Crystal; Symmetry; Case; Theory; Volume [Å³/atom]; expt.
Au₂Hf; I4/mmm; -; PET-OMat-S (machine-learned potential); 19; -
GeBi₂Te₄; R3̄m; at 1.5 gigapascals; rVV10; 33; GeBi2Te4 (R-3m) at ambient pressure: volume = 29.61 Å³/atom (diffraction)
Sn₈AgCuPd₂; I4/mmm; -; rev-vdW-DF2; 25; -
OsNO₂F₆; Cmmm; at 6 gigapascals; rVV10; 11; -